Simulation summary

TiNiSi2 (P4/mmm), +3% uniaxial strain along [001] | MACE-MPA-0 (machine-learned potential) | volume: 12.6 A^3/atom
wurtzite BN, under uniaxial strain of -3% in the [11-20] direction | PBE+D3 | volume: 5.8 A^3/atom; vs lab value: unstrained BN (F-43m): volume = 5.91 Å³/atom (diffraction)
Fe7Co (Im-3m), -1% (001) biaxial strain | SevenNet-l3i5 (machine-learned potential) | volume: 11.6 A^3/atom
PtPdTe4 (P2_1/c), under uniaxial strain of -2.4% in the [001] direction | LDA | volume: 23.7 A^3/atom
ordered Mg0.5Hg0.5Se0.5Te0.5 (R3m) | GGA-PBEsol | volume: 30.5 A^3/atom
In5P3As2 (Imm2) | PET-OMAD-S+D3(BJ) (machine-learned potential) | volume: 25.7 A^3/atom
Ta2GeTe (Imm2), -3% biaxial strain in the (010) plane | GGA-PBE | volume: 19.2 A^3/atom
Sn2LaTaO6 (C2/m) | GGA-PBE | volume: 16.0 A^3/atom
SnWO5 (Pmn21) | GGA-PBE | volume: 14.5 A^3/atom
KBi2TaO6 (P4mm) | MACE-MPA-0 (machine-learned potential) | volume: 15.6 A^3/atom
ordered Ga0.75Al0.25As (I-42m) | GGA-PBEsol | volume: 23.0 A^3/atom
Heusler NbRu2Al | optB88-vdW | volume: 14.9 A^3/atom; vs lab value: volume = 14.43 Å³/atom (diffraction)
cubic GeS (Fm-3m) | GGA-PBE | volume: 20.1 A^3/atom; vs lab value: GeS (Pnma): volume = 20.48 Å³/atom (diffraction)
Hf3TiN4 (Pmm2), -0.75% uniaxial strain along [001] | GGA-PBE | volume: 11.2 A^3/atom
Ag3Cu3Sn2 (P-6m2), under uniaxial strain of -2.4% in the [1-100] direction | GGA-PBEsol | volume: 16.1 A^3/atom
NaNiO2 (Cmcm), spin-restricted | GGA-PBEsol | volume: 9.9 A^3/atom; vs lab value: NaNiO2 (C2/m): volume = 9.98 Å³/atom (diffraction)